DFT results

Crystal & Space group & System & Method & V/N [Å³/atom] & experimental value \\
\hline
TaNb$_{3}$As$_{2}$P$_{2}$ & C2, #5 & - & r²SCAN & 17 & - \\
Na$_{2}$O (disodium oxide) & Fd$\bar{3}$m, #227 & (111) biaxial strain, ε = -1% & r²SCAN & 41 & unstrained Na2O (Fm-3m): volume 14.25 Å³/atom (diffraction) \\
Ge7S2SeTe4 & R3m & -0.8% biaxial strain in the (0001) plane & SevenNet-l3i5 (machine-learned potential) & 26 & - \\
Pb$_{5}$Se$_{3}$Te$_{2}$ & C2/m, #12 & at a pressure of 1.5 GPa & PET-OMAD-S (machine-learned potential) & 29 & - \\